First-principles data

Formula & Space group & Functional & Result & expt. \\
\hline
Nd$_2$MoO$_6$ & I4$_1$/acd, No. 142 & r2SCAN & electron eff. mass (ab plane) 2.8 m_e & - \\
Ba2Hg3Pd7O14 & C2/m & r2SCAN & elastic modulus c$_{44}$ 38.6 GPa; elastic modulus c$_{55}$ 47.2 GPa; elastic modulus c$_{66}$ 22.3 GPa; elastic modulus c$_{15}$ -2.3 GPa; elastic modulus c$_{25}$ 5.5 GPa; elastic modulus c$_{35}$ -3.2 GPa & - \\
SrGaAtO$_6$ & P$\bar{3}$1c, No. 163 & r2SCAN & energy above hull (E$_{hull}$) 64 meV atom⁻¹; crystallographic density D$_x$ 5.91 g/cm^3; DFT+SOC formation energy -1.370 eV atom⁻¹ & - \\
Cs$_3$RbCd$_2$H$_8$ & P$\bar{3}$m1, No. 164 & HSE06 & computed minimum direct energy gap 4.77 eV; computed E$_{gap}$ with SO coupling 4.52 eV & - \\
GaTi4Se8 & R-3m & r2SCAN & saturation magnetisation μ_0M_s 0.016 T; spin polarization P at the Fermi energy 20 % & - \\
SrAu$_8$Bi$_3$ & P3m1, No. 156 & r2SCAN & absorptive part of the interband relative permittivity at 0.5 eV 55; absorptive part of the interband relative permittivity at 0.75 eV 43; absorptive part of the interband relative permittivity at 1 eV 40; absorptive part of the interband relative permittivity at 1.25 eV 50; absorptive part of the interband relative permittivity at 1.5 eV 41; absorptive part of the interband relative permittivity at 2 eV 29 & - \\
Cs2LiPS4 & P-1 & r2SCAN+rVV10 shifted to the HSE06 gap & n(0) 1.97; electronic part of the relative permittivity (ε$_{el}$) 3.88; refractive index at a wavelength of 589 nm 2.03; static electronic birefringence 0.012; Δn at 589 nm 0.014; V$_d$ 24 & - \\
Ag$_4$SeF$_2$ & Fdd2, No. 43 & r2SCAN & ΔE$_f$ -0.73 eV atom⁻¹ & - \\
Ca3Pd2Pt & P4/mmm & r2SCAN & average volume of calcium atoms by Bader partitioning 13.1 Å³; average volume of palladium atoms by Bader partitioning 29.1 Å³; average volume of platinum atoms by Bader partitioning 30.0 Å³ & - \\
ScHSe & P$\bar{6}$m2, No. 187 & r2SCAN & shear modulus 76.0 GPa; Young's modulus of elasticity 181 GPa; Poisson ratio 0.19; crystallographic density D$_x$ 4.98 g/cm^3; B 98.6 GPa; universal anisotropic index 0.03 & - \\
RbTaWO$_6$ & Ima2, No. 46 & r2SCAN & energy separation ΔE to the next valence band 0.00 eV & - \\
TiTa$_5$C$_3$ & C2/m, No. 12 & r2SCAN & titanium 3d occupation number per atom 2.8; centre of gravity of the occupied Ti 3d states with respect to the Fermi energy -2.40 eV; tantalum 5d occupation number per atom 3.9; centre of gravity of the occupied Ta 5d states with respect to the Fermi energy -3.16 eV; carbon 2p occupation number per atom 3.3; centre of gravity of the occupied C 2p states with respect to the Fermi energy -4.80 eV & - \\
Sc$_2$Ti$_4$Ga$_3$N$_3$ & C2/c, No. 15 & r2SCAN & shortest Ti–N distance 2.06 Å; shortest Sc–N distance 2.23 Å; first-neighbor distance r(Ga–Ga) 2.73 Å & - \\
MnFe$_4$Si$_3$ & Amm2, No. 38 & r2SCAN & saturation magnetisation μ_0M_s 1.32 T; spin polarization P at the Fermi energy -54 % & MnFe4Si3 (alloy, P63/mcm): saturation moment per atom 0.9523 μB (20 K, vibrating-sample magnetometry) \\
HfFe$_4$Ge$_2$ & P4$_2$/mnm, No. 136 & r2SCAN & size of the spin moment per hafnium atom with spin-orbit interaction included 0.20 μB; size of the spin moment per iron atom with spin-orbit interaction included 2.56 μB; total m$_s$ (with SOC) 9.49 μB per formula unit & - \\
La6Sb4O12Te3 & Fd-3m & r2SCAN & tellurium 5p occupation number per atom 4.6; DOS-weighted average of E − E$_{VBM}$ over occupied Te 5p states -2.53 eV & - \\